At the PET-OMAD-S (machine-learned potential) level, delafossite-type CuNbN2 shows a formation energy of -0.53 eV/atom.
According to DFT-r2SCAN, tetragonal platinum telluride Pt4Te in P-421c has an average nearest-neighbor distance of 2.675 angstrom, a cell length a of 5.739 angstrom, a lattice parameter c of 5.290 angstrom and a mean distance between the tellurium site and the 8 closest atoms of 2.678 angstrom.
At the optB88-vdW level, α-TiCr2 (P = 12 GPa) shows an electronic density of states near the Fermi level (within about 0.2 eV) of 0.556 states/eV per atom.
At the PBEsol+SOC level, monoclinic intermetallic Co4Ni3Pt in P2/m shows a magnetic moment of 1.11 μ_B/atom.
At the DFT-PBEsol level, cubic barium chromium niobium oxide Ba2CrNbO6 in Fm-3m ([111] axis strained uniaxially by -1.6%) (remark: not the ground state) shows a cell length a of 7.966 angstrom, a density ρ of 6.776 g cm⁻³, an average nearest-neighbor distance of 2.151 angstrom, a shortest bond length from Ba to its first coordination sphere of 2.794 angstrom, a longest Ba–X distance (X = first-shell neighbor) of 2.835 angstrom and a mean lateral strain ε_lat of 0.400 %. In experiments on unstrained Ba2CrNbO6 (Fm-3m), a = 8.055 Å (powder, Rietveld refinement).
At the DFT-r2SCAN level, Mo8Cr in I4/mmm (+2% biaxial strain in the (001) plane) shows a cell length a of 9.543 angstrom, a lattice parameter c of 3.087 angstrom, a density ρ of 9.681 g cm⁻³, an average nearest-neighbor distance of 2.703 angstrom, a shortest bond length from Mo to its first coordination sphere of 2.693 angstrom and a longest Mo–X distance (X = first-shell neighbor) of 3.212 angstrom.
According to PBEsol+DMFT, tetragonal intermetallic Fe4CoPd2Ni in I4/mmm (biaxial ε∥ = -1.2%, (001) plane) has a largest long-lived d-shell local moment in the paramagnetic state of 2.324 Bohr magnetons and a largest instantaneous d-shell moment m_inst of 2.642 Bohr magnetons.
According to HSE06+D3, monoclinic Br6 C6 in P21/c (biaxial ε∥ = -0.75%, (100) plane) has an effective mass of electrons of 0.61 mₑ.